First-principles data

cubic perovskite SrSnO$_{3}$ by LDA -> Poisson's ratio (Voigt–Reuss–Hill average) 0.256, longitudinal wave speed c$_{L}$ in a polycrystal 6.858 km/s, transverse sound velocity v$_{t}$ of the polycrystalline aggregate 3.930 km/s, Debye temperature from elastic constants 554.2 K
zinc-blende CdTe by r2SCAN -> Poisson's ratio (Voigt–Reuss–Hill average) 0.343, longitudinal wave speed c$_{L}$ in a polycrystal 3.250 km/s, transverse sound velocity v$_{t}$ of the polycrystalline aggregate 1.591 km/s, Debye temperature from elastic constants 162.7 K; vs observed: Poisson's ratio 0.41 (zincblende), longitudinal speed of sound 3.08 km/s, transverse speed of sound 1.7 km/s (zincblende, 300 K), Debye temperature 160 K (calorimetric, limit T to 0 K)
rock-salt ScP (space group Fm-3m) by r2SCAN -> Poisson's ratio (Voigt–Reuss–Hill average) 0.221, longitudinal wave speed c$_{L}$ in a polycrystal 7.653 km/s, transverse sound velocity v$_{t}$ of the polycrystalline aggregate 4.580 km/s, Debye temperature from elastic constants 567.4 K
L12 ScAl$_{3}$ by PBE -> Poisson's ratio (Voigt–Reuss–Hill average) 0.185, longitudinal wave speed c$_{L}$ in a polycrystal 7.670 km/s, transverse sound velocity v$_{t}$ of the polycrystalline aggregate 4.768 km/s, Debye temperature from elastic constants 605.4 K; vs observed: Poisson's ratio 0.22 (L1_2, 298 K)
spinel ZnIn2O4 (space group Fd-3m) by PBE (remark: doubtful) -> Poisson's ratio (Voigt–Reuss–Hill average) 0.313, longitudinal wave speed c$_{L}$ in a polycrystal 5.742 km/s
CsCl-type LiAg by PBE -> Poisson's ratio (Voigt–Reuss–Hill average) 0.356
half-Heusler YNiBi by revPBE -> Poisson's ratio (Voigt–Reuss–Hill average) 0.243, longitudinal wave speed c$_{L}$ in a polycrystal 4.035 km/s, transverse sound velocity v$_{t}$ of the polycrystalline aggregate 2.351 km/s, Debye temperature from elastic constants 272.4 K
PbS (space group Fm$\bar{3}$m, cubic), on the lattice of PbSe by LDA -> Poisson's ratio (Voigt–Reuss–Hill average) 0.208, longitudinal wave speed c$_{L}$ in a polycrystal 3.366 km/s, transverse sound velocity v$_{t}$ of the polycrystalline aggregate 2.045 km/s, Debye temperature from elastic constants 224.1 K; vs observed: unstrained PbS (Fm-3m): Poisson's ratio 0.27 (295 K, Voigt-Reuss-Hill average of measured elastic constants), longitudinal speed of sound 3.65 km/s (from the elastic moduli and density); unstrained PbS (NaCl type, Fm-3m): transverse speed of sound 1910 m/s; unstrained PbS (cubic, Fm-3m): Debye temperature 227 K (single crystal)
cubic SrVO$_{3}$, at 12 GPa by r2SCAN (remark: doubtful) -> Poisson's ratio (Voigt–Reuss–Hill average) 0.244, longitudinal wave speed c$_{L}$ in a polycrystal 8.467 km/s, transverse sound velocity v$_{t}$ of the polycrystalline aggregate 4.927 km/s, Debye temperature from elastic constants 736.9 K
Mg$_{3}$Sb (space group Pm$\bar{3}$m, cubic) by r2SCAN -> Poisson's ratio (Voigt–Reuss–Hill average) 0.301, longitudinal wave speed c$_{L}$ in a polycrystal 4.559 km/s, transverse sound velocity v$_{t}$ of the polycrystalline aggregate 2.431 km/s, Debye temperature from elastic constants 287.0 K
rock-salt BaS by rSCAN -> Poisson's ratio (Voigt–Reuss–Hill average) 0.252, longitudinal wave speed c$_{L}$ in a polycrystal 4.345 km/s, transverse sound velocity v$_{t}$ of the polycrystalline aggregate 2.503 km/s, Debye temperature from elastic constants 257.2 K
cubic perovskite BaTiO$_{3}$ by PBE -> Poisson's ratio (Voigt–Reuss–Hill average) 0.232, longitudinal wave speed c$_{L}$ in a polycrystal 7.152 km/s, transverse sound velocity v$_{t}$ of the polycrystalline aggregate 4.224 km/s, Debye temperature from elastic constants 592.8 K; vs observed: BaTiO3 (P4mm): Poisson's ratio 0.325 (298 K), longitudinal speed of sound 5.65 km/s (density 5.5 g/cm3), transverse speed of sound 3.03 km/s (density 5.5 g/cm3)
K2SeBr6 (space group Fm-3m) by PBEsol -> Poisson's ratio (Voigt–Reuss–Hill average) 0.291, longitudinal wave speed c$_{L}$ in a polycrystal 2.554 km/s, transverse sound velocity v$_{t}$ of the polycrystalline aggregate 1.387 km/s, Debye temperature from elastic constants 146.9 K
MgLiBi (space group F$\bar{4}$3m, cubic) by PBE -> Poisson's ratio (Voigt–Reuss–Hill average) 0.283, longitudinal wave speed c$_{L}$ in a polycrystal 3.166 km/s, transverse sound velocity v$_{t}$ of the polycrystalline aggregate 1.740 km/s, Debye temperature from elastic constants 199.9 K
diamond cubic Si (space group Fd$\bar{3}$m, cubic) by LDA -> Poisson's ratio (Voigt–Reuss–Hill average) 0.223, Vickers hardness predicted by an empirical model 9.950 GPa, longitudinal wave speed c$_{L}$ in a polycrystal 8.801 km/s, transverse sound velocity v$_{t}$ of the polycrystalline aggregate 5.258 km/s, Debye temperature from elastic constants 642.9 K; vs observed: Poisson's ratio 0.28 (cubic), Knoop hardness 11.28 GPa (diamond, 300 K), longitudinal speed of sound 9.2 km/s, transverse speed of sound 5.33 km/s, Debye temperature 640 K (bulk value)
half-Heusler ScPdSb by PBEsol -> Poisson's ratio (Voigt–Reuss–Hill average) 0.301, longitudinal wave speed c$_{L}$ in a polycrystal 4.971 km/s, transverse sound velocity v$_{t}$ of the polycrystalline aggregate 2.651 km/s, Debye temperature from elastic constants 320.9 K